When NaSbF6 (R-3) is calculated with an optimally tuned hybrid (PBE-based), the tuned fraction of short-range exact exchange is 47.6 % and the Wannier spread Ω of the orbital used for tuning is 4.22 Å².

When α-As2Se3 is calculated with diffusion Monte Carlo on cohesion (with LDA's fixed nodes), the DMC atomization energy per atom is 2.83 eV/atom. Experimentally, As2Se3 (phase not stated) has a cohesive energy of 2.93 eV per atom (heats of formation).

We ran r2SCAN on ScCuSi (P-62m) and found that its shear modulus μ is 83 GPa and its Young modulus is 203 GPa.

When Sc2Cu2Be15 (R-3m) is calculated with r2SCAN, the magnetization M is 0.00 μ_B/atom.

We ran r²SCAN+U on monoclinic LiCoFe4O8 (Cm, No. 8) and found that its cell volume per atom is 10.5 Å^3/atom.

When B2O3 (C2) is calculated with r2SCAN, the cell volume per atom is 9.7 Å^3/atom. When B2O3 (P3121) is measured, the volume is 9.05 Å³/atom (diffraction).

When monoclinic H5O2I (Cm, No. 8) is calculated with r²SCAN+rVV10, the cell volume per atom is 12.8 Å^3/atom.

We ran r²SCAN+U on monoclinic Co5Al3O12 (Pc, No. 7) and found that its formation energy from the elements is -2.01 eV/atom.

When triclinic GaGeI5 (P-1, No. 2) is calculated with HSE06, the calculated smallest direct gap is 2.60 eV.

We ran PBE on tetragonal ordered Cs0.8Rb0.2Au (I4/m, No. 87) and found that its D_calc is 5.32 g/cc, its energy relative to the most stable decomposition products is 16 meV per atom and its E_coh per atom is 2.19 eV/atom.

When CuZnVSe4 (I-4) is calculated with r²SCAN+rVV10, the magnetization M is 0.00 μ_B/atom.

We ran r2SCAN on D024 HfPd3 and found that its formation energy from the elements is -0.88 eV/atom. Measurements on it find a formation enthalpy of -354 kJ/mol.

We ran r2SCAN on tetragonal Co2NiBe5 (P4/mmm, No. 123) and found that its cell volume per atom is 8.4 Å^3/atom.

When hexagonal Hf9Mo3Re2 (P63/mmc, No. 194) is calculated with r2SCAN, the formation energy from the elements is -0.12 eV/atom.

When tetragonal LiLaVO4 (P4/nmm, No. 129) is calculated with r²SCAN+U, the formation energy from the elements is -2.97 eV/atom.

When orthorhombic La4Y2OsCd2 (Immm, No. 71) is calculated with r2SCAN, the cell volume per atom is 30.9 Å^3/atom.